LAK run on InAl5N6 [P31m] (remark: doubtful: it includes the strain energy of another functional's geometry) finished: ΔH_f = -1.34 eV/atom
MACE-MPA-0 (machine-learned potential) run on Ru2AgNi [P4mm] (remark: without LO-TO splitting) finished: maximum zone-center phonon frequency (no LO-TO splitting) = 193 cm⁻¹
r2SCAN+D3(BJ) run on BaPtSeO6 [P312] finished: static dielectric constant κ = 9.8
PBEsol run on FeAu5 [Cmmm] finished: ΔH_f = 0.11 eV/atom
PBEsol run on Cu3ScIn2O6 [C2/m] (remark: doubtful: it relaxed to a cell whose proportions differ from the given one's by over 8%) finished: electron effective mass = 0.62 m_e
r2SCAN run on Ti3ZrC2As2 [P3m1] finished: electronic density of states near the Fermi level (within about 0.2 eV) = 0.639 states/eV per atom
PBEsol run on BaHfAu2Ga2 [P-6m2] finished: lowest Γ-point phonon frequency excluding acoustic modes (imaginary reported as negative) = 57.81 cm⁻¹, basal-plane resistivity due to electron-phonon scattering at 300 K = 45.32 μΩ cm, ρ_c (phonon-limited, 300 K) = 157.3 μΩ cm, EPC constant λ = 0.415, mean free path l_e of conduction electrons at 300 K = 4.613 nm
DD-r2SCANH run on InSnBr3 [C2/m] finished: calculated VBM–CBM gap = 3.14 eV
optB88-vdW run on tin(II) selenide [I4/mmm], pressure: 2 GPa finished: calculated VBM–CBM gap = 0.00 eV [measured: SnSe (phase not stated) at ambient pressure: band gap 0.9 eV (indirect, bulk)]
r2SCAN run on MoSbAs [Cmc21] (remark: without LO-TO splitting) finished: maximum zone-center phonon frequency (no LO-TO splitting) = 252 cm⁻¹
rigid-ion Morse (force field) run on beta-cristobalite silicon dioxide [I-42d] (remark: doubtful) finished: total energy with respect to the P3121 structure = 74.01 meV/atom
r2SCAN run on Cu2Sb-type manganese aluminum germanide [P4/nmm], pressure: 20 GPa finished: V/N = 13.1 Å^3/atom [measured: MnAlGe (P4/nmm) at ambient pressure: volume 15.15 Å³/atom (diffraction)]
mBEEF run on MgTi2Au3 [P4/mmm] finished: electronic density of states near the Fermi level (within about 0.2 eV) = 0.646 states/eV per atom, spin polarisation of the electronic states near the Fermi level = 16.28 %, maximum site-projected spin moment = 0.892 Bohr magnetons
LDA run on Cu3Al3Se4S2 [Cm] finished: V/N = 19.9 Å^3/atom
PET-MAD-S 1.6+D3(BJ) (machine-learned potential) run on HZO [Pmmn], [010], [100] shear strain component = +0.75% finished: ΔE vs. the undeformed cell = 0.365 meV/atom, stress in shear = 1.367 GPa
HSE06 run on SrCu4P2 [R-3m] finished: V/N = 16.0 Å^3/atom
rVV10 run on Mo3Te5Se [R3] finished: stiffness matrix element C33 = 36.68 GPa, stiffness matrix element C44 = 11.74 GPa, Poisson's ratio (Voigt–Reuss–Hill average) = 0.270
r2SCAN run on BaScLiSSe2 [Cmcm], -1% biaxial strain in the (100) plane finished: lowest Γ-point phonon frequency excluding acoustic modes (imaginary reported as negative) = 66.64 cm⁻¹, direction-averaged optical dielectric constant = 6.300, directionally averaged long-wavelength refractive index = 2.510
RS-DDH run on BiSbTe2Cl2 [Pm] finished: calculated VBM–CBM gap = 1.80 eV
PBEsol run on Na2SrS2 [P-3m1] finished: directionally averaged hole effective mass (harmonic mean) = 1.627 m_e, shear modulus (VRH average) = 23.55 GPa, Hill-averaged Young's modulus = 58.93 GPa, stiffness matrix element C11 = 71.16 GPa, stiffness matrix element C12 = 25.41 GPa
LDA run on LaRh2AsP [I4mm] finished: ΔH_f = -1.03 eV/atom
PBEsol run on In4PTe3 [Pm-3m] finished: electronic density of states near the Fermi level (within about 0.4 eV) = 0.318 states/eV per atom, shear modulus (VRH average) = 24.33 GPa, Hill-averaged Young's modulus = 63.66 GPa, highest zone-center phonon frequency of the computed cell = 150.0 cm⁻¹, Poisson's ratio (Voigt–Reuss–Hill average) = 0.308, longitudinal sound speed in the polycrystalline material = 3.611 km s⁻¹
rev-vdW-DF2 run on NiAlGe [F-43m], +0.8% axial strain in the [110] direction finished: electronic density of states near the Fermi level (within about 0.2 eV) = 0.357 states/eV per atom, average v_F = 8.663 10⁵ m/s, ΔE vs. the undeformed cell = 0.396 meV/atom, uniaxial stress (tension positive) = 1.057 GPa
MACE-MPA-0 (machine-learned potential) run on HfPtGa [P63/mmc] finished: shear modulus (VRH average) = 54.44 GPa, Hill-averaged Young's modulus = 146.3 GPa, stiffness matrix element C11 = 297.0 GPa, stiffness matrix element C12 = 163.9 GPa, stiffness matrix element C13 = 97.51 GPa, stiffness matrix element C33 = 177.0 GPa